Formula; Symmetry; measured; Theory; V/N [Å³/atom]
monoclinic NbCl4; C2/m; volume = 24.57 Å³/atom (diffraction); r2SCAN+rVV10; 24.3
orthorhombic VBiCa2O6; Cmc2_1; -; r2SCAN meta-GGA; 14.7
cubic Ba2TlSbO6; Fm-3m; -; r2SCAN meta-GGA; 14.9
Ir3Ge7; Im-3m; -; r2SCAN meta-GGA; 16.5
monoclinic Ba5TeS4; C2/m; -; r2SCAN+rVV10; 34.6
orthorhombic VOF; Pmn2_1; -; r2SCAN+U; 11.0
perovskite CoNaF3; -; volume = 11.83 Å³/atom (293 K, diffraction); r2SCAN+U; 11.7
trigonal SnBi4Se7; P-3m1; -; r2SCAN+rVV10; 28.7
Sb2Se2S; R3m; -; r2SCAN+rVV10; 26.2
orthorhombic SrP8N14; Cmcm; -; r2SCAN meta-GGA; 11.7
LaAgMgTe3; P21/m; -; r2SCAN+rVV10; 28.7
rhombohedral RuRhF6; R-3; -; r2SCAN meta-GGA; 12.0
hexagonal Ta6Ba3Si4O26; P-62m; volume = 13.91 Å³/atom (diffraction); r2SCAN meta-GGA; 14.0
MoP2; Cmc21; -; r2SCAN meta-GGA; 14.8
cubic Zn4B6O12Te; I-43m; -; r2SCAN meta-GGA; 10.1
orthorhombic VCsOF4; Pnma; volume = 17.43 Å³/atom (diffraction); r2SCAN meta-GGA; 17.4
SrCaGa2N2; P4mm; -; r2SCAN meta-GGA; 17.3
orthorhombic CaSr2AsN; Imma; -; r2SCAN+rVV10; 24.3
orthorhombic OsTb3O7; Cmcm; -; r2SCAN meta-GGA; 12.9
monoclinic UB4O8; C2/c; -; r2SCAN+U; 8.6
monoclinic Pb2SeO4F2; C2/c; -; r2SCAN meta-GGA; 15.2
orthorhombic Mg2BaSe3; Immm; -; r2SCAN+rVV10; 26.1
orthorhombic CdMgSe2; Pmc2_1; -; r2SCAN+rVV10; 27.2
rhombohedral BaMg2As2O8; R-3; -; r2SCAN meta-GGA; 13.0
cubic BaZrO3; Pm-3m; volume = 14.73 Å³/atom (diffraction); r2SCAN meta-GGA; 14.9
orthorhombic AgBa2F8; Immm; -; r2SCAN meta-GGA; 15.3
rhombohedral YCa2SbO6; R-3; -; r2SCAN meta-GGA; 13.4
monoclinic Zn2Ba3As4; C2/m; volume = 28.08 Å³/atom (296 K, diffraction); r2SCAN+rVV10; 27.6
CdBeTe2; I-42d; -; r2SCAN+rVV10; 27.8
orthorhombic SnBaSi2O6; Cmcm; -; r2SCAN meta-GGA; 15.1
monoclinic Ir3LaBa4O12; C2/m; -; r2SCAN meta-GGA; 15.3
AgBiTeSe; P63mc; -; r2SCAN+rVV10; 29.9